First-principles data

Task: estimate the MACE-MPA-0 (machine-learned potential) result for Sc3GeSe2 (Immm) (+3% uniaxial strain along [100]).
Answer: volume 21.0 Å³/atom

Task: estimate the DFT (PBEsol) result for PdNi₃Si₄ (Amm2) (ε_biax = +1% in the (100) plane).
Answer: density of states within about 0.2 eV of the Fermi level 0.281 states/eV per atom, energy relative to the unstrained cell 1.530 meV/atom and mean in-plane stress, positive in tension 1.852 GPa

Q: What does r2SCAN meta-GGA give for Sn5S3Se2 (Immm) (on the lattice of Pb5S3Se2)?
A: The calculated band gap is 0.00 eV.
When SnS0.60Se0.40 (alloy, Pnma) is measured, the band gap is 1.13 eV (nanostructure, diffuse reflectance).

Q: What does r2SCAN meta-GGA give for PbSn4SeTe4 (I4mm)?
A: The energy of formation is -0.32 eV/atom.